DFT results

At the DFT-r2SCAN level, the point defect Sb_Si in Hf2GeSiO8 (I-4) (site fraction 1/5) shows a computed largest eigenvalue gap in the neighborhood of the Fermi level of 3.309 eV and a computed energy gap between occupied and unoccupied states of 0.000 eV.
According to HSE06@PBE, the neutral point defect V_O (site 1 of 4) in SrCaC2O6 (Pmc21) (40-atom supercell) has a computed largest eigenvalue gap in the neighborhood of the Fermi level of 4.738 eV and a computed energy gap between occupied and unoccupied states of 4.738 eV.
According to DFT-PBEsol, the neutral point defect V_O (site 1 of 2) in HfZrTi2O8 (I-4) (24-atom supercell) has a computed largest eigenvalue gap in the neighborhood of the Fermi level of 2.359 eV and a computed energy gap between occupied and unoccupied states of 0.510 eV.
According to DFT-PBEsol, Li2TaNbO6 (R3) has a computed largest eigenvalue gap in the neighborhood of the Fermi level of 3.483 eV and a computed energy gap between occupied and unoccupied states of 3.483 eV.
According to DFT-HSE06, a neutral Se-on-S antisite (site 3 of 3) in In4S5Se (C2) (40-atom cell) has a computed largest eigenvalue gap in the neighborhood of the Fermi level of 1.151 eV and a computed energy gap between occupied and unoccupied states of 1.151 eV.
At the DFT-PBEsol level, the neutral point defect S_i in Sn2Pt2S7Se (P3m1) (36-atom supercell) shows a computed largest eigenvalue gap in the neighborhood of the Fermi level of 0.286 eV and a computed energy gap between occupied and unoccupied states of 0.286 eV.
According to optB88-vdW, MgZnO2 (P3m1) has a computed largest eigenvalue gap in the neighborhood of the Fermi level of 1.835 eV and a computed energy gap between occupied and unoccupied states of 1.835 eV. Experimentally, Mg0.5Zn0.5O (alloy) has a band gap of 4.5 eV (film, metastable solid solution).
At the B3LYP level, ordered ZnS0.5Se0.5 (P3m1) ((0001) biaxial strain, ε_∥ = +3%) shows a computed largest eigenvalue gap in the neighborhood of the Fermi level of 2.955 eV and a computed energy gap between occupied and unoccupied states of 2.955 eV.
At the HSE06@PBE level, a neutral Cd-on-Zn antisite in CdMgZn2Se4 (P-42m) (32-atom cell) shows a computed largest eigenvalue gap in the neighborhood of the Fermi level of 2.088 eV and a computed energy gap between occupied and unoccupied states of 2.088 eV.
At the HSEsol level, a neutral O vacancy (site 3 of 5) in monoclinic Y2O3 (C2/m) (30-atom cell) shows a computed largest eigenvalue gap in the neighborhood of the Fermi level of 3.500 eV and a computed energy gap between occupied and unoccupied states of 1.683 eV. Experiment gives undoped Y2O3 (Ia-3) a band gap of 5.6 eV (approximate value).
According to HSE06@PBE, ZrSiC2 (R3m) has a computed largest eigenvalue gap in the neighborhood of the Fermi level of 1.830 eV and a computed energy gap between occupied and unoccupied states of 1.830 eV.
At the PBE+D3(BJ) level, the point defect I_Se (site 1 of 3) in In3GaSe3S (P3m1) (site fraction 1/12) shows a computed largest eigenvalue gap in the neighborhood of the Fermi level of 0.465 eV and a computed energy gap between occupied and unoccupied states of 0.000 eV.
According to DFT-r2SCAN, the point defect Pb_Al (6-fold site) in Al2O3 (R3m) (site fraction 1/14) has a computed largest eigenvalue gap in the neighborhood of the Fermi level of 2.439 eV and a computed energy gap between occupied and unoccupied states of 0.198 eV. In experiments on undoped Al2O3 (α, R-3c), the band gap is 8.8 eV (300 K).
According to HSE06@PBE, the point defect Cl_Br in B2 KBr (site fraction 1/16) has a computed largest eigenvalue gap in the neighborhood of the Fermi level of 5.172 eV and a computed energy gap between occupied and unoccupied states of 5.172 eV. Experimentally, undoped KBr (phase not stated) has a band gap of 7.4 eV (single crystal, direct).
At the DFT-PBE level, a neutral O vacancy (next to 2 Zr) in Ba2ZrSnO6 (P4/mmm) (30-atom cell) shows a computed largest eigenvalue gap in the neighborhood of the Fermi level of 2.857 eV and a computed energy gap between occupied and unoccupied states of 0.000 eV. In experiments on undoped BaZr0.5Sn0.5O3 (alloy, Pm-3m), the band gap is 4.2 eV (UV-vis diffuse reflectance at room temperature).
At the DFT-PBEsol level, the point defect Se_Sb in Ga2Al2As3Sb (Pmm2) (site fraction 1/4) shows a computed largest eigenvalue gap in the neighborhood of the Fermi level of 0.575 eV and a computed energy gap between occupied and unoccupied states of 0.000 eV.
According to vdW-DF, the point defect Mn_Cr in CrF2 (P21/c) (-1.2% (100) epitaxial strain, dopant fraction 1/12) has a computed largest eigenvalue gap in the neighborhood of the Fermi level of 0.787 eV and a computed energy gap between occupied and unoccupied states of 0.787 eV.
At the DFT-PBE level, the point defect Al_Sn in PbSnO2 (Imma) (25% Al substitution) shows a computed largest eigenvalue gap in the neighborhood of the Fermi level of 0.842 eV and a computed energy gap between occupied and unoccupied states of 0.000 eV.
At the HSEsol level, the neutral point defect Se_Te in Ge3SSeTe (Cm) (24-atom supercell) shows a computed largest eigenvalue gap in the neighborhood of the Fermi level of 0.534 eV and a computed energy gap between occupied and unoccupied states of 0.534 eV.
At the HSE06@PBE level, the point defect Bi_Sn in BaSnZr2O6 (Pmm2) (site fraction 1/4) shows a computed largest eigenvalue gap in the neighborhood of the Fermi level of 2.430 eV, a computed energy gap between occupied and unoccupied states of 0.948 eV, a net spin magnetization integrated over the cell of 1 μB and a largest on-site spin moment of 0.259 μB.
According to HSE03, ordered Ge1.5Si1.5N4 (Cc) has a computed largest eigenvalue gap in the neighborhood of the Fermi level of 4.349 eV and a computed energy gap between occupied and unoccupied states of 4.349 eV.
At the DFT-PBEsol level, Cd substituting for Ga in InGaZnO4 (R3m) (1 in 4) shows a computed largest eigenvalue gap in the neighborhood of the Fermi level of 0.941 eV and a computed energy gap between occupied and unoccupied states of 0.000 eV. Experimentally, undoped InGaZnO4 (R-3m) has a band gap of 3.5 eV (single crystal).
At the HSE06@PBE level, β-Si3N4 shows a computed largest eigenvalue gap in the neighborhood of the Fermi level of 5.814 eV and a computed energy gap between occupied and unoccupied states of 5.814 eV. When Si3N4 (amorphous) is measured, the band gap is 5.0 eV (approximate value).
According to HSE06@PBE, the neutral point defect V_O (3-fold site) in ordered Sn0.5Si0.5O2 (P-421m) (24-atom supercell) has a computed largest eigenvalue gap in the neighborhood of the Fermi level of 2.898 eV and a computed energy gap between occupied and unoccupied states of 2.898 eV.
According to DFT-r2SCAN, BaMn2Sb2 (I4/mmm) has a computed largest eigenvalue gap in the neighborhood of the Fermi level of 0.535 eV and a computed energy gap between occupied and unoccupied states of 0.535 eV. Experiment gives BaMn2Sb2 (I4/mmm) a band gap of 0.41 eV (tetragonal ThCr2Si2-type, four-probe electrical resistivity).
At the DFT-PBEsol level, ordered Ga0.8Al0.2N (R3m) shows a computed largest eigenvalue gap in the neighborhood of the Fermi level of 2.032 eV and a computed energy gap between occupied and unoccupied states of 2.032 eV. When Ga0.8Al0.2N (alloy, P63mc) is measured, the optical gap is 3.88 eV (film, n-type, on sapphire, from transmission cut-off near 320 nm, nominal composition, optical transmission).
At the PBEsol+U level, the point defect La_Ca in cotunnite-type CaH2 (Pnma) (site fraction 1/8) shows a computed largest eigenvalue gap in the neighborhood of the Fermi level of 2.294 eV and a computed energy gap between occupied and unoccupied states of 0.000 eV.
At the HSE06@PBE level, Zr2GeSiO8 (I-4) shows a computed largest eigenvalue gap in the neighborhood of the Fermi level of 6.168 eV and a computed energy gap between occupied and unoccupied states of 6.168 eV.
At the DFT-PBE level, C substituting for N (next to 1 Ge and 2 Si) in GeSi5N8 (I-4) (1 in 16) shows a computed largest eigenvalue gap in the neighborhood of the Fermi level of 2.085 eV.
At the DFT-r2SCAN level, the point defect Ta_Ti in TiPtSi (I-4m2) (ε_biaxial = -0.8%, strain plane (001) in the ordered-cell basis, Ta doping level 25%) shows a computed largest eigenvalue gap in the neighborhood of the Fermi level of 1.109 eV and a computed energy gap between occupied and unoccupied states of 0.000 eV.
According to DFT (LDA), a neutral N vacancy (site 3 of 8) in Ge5SiN8 (Pm) (28-atom cell) (remark: doubtful) has a computed largest eigenvalue gap in the neighborhood of the Fermi level of 0.679 eV.
According to DFT (LDA), ordered GeS0.5Te0.5 (Cm) (biaxially strained by -2% in the (100) plane, i.e. {0001} in hexagonal notation) has a computed largest eigenvalue gap in the neighborhood of the Fermi level of 0.338 eV and a computed energy gap between occupied and unoccupied states of 0.338 eV.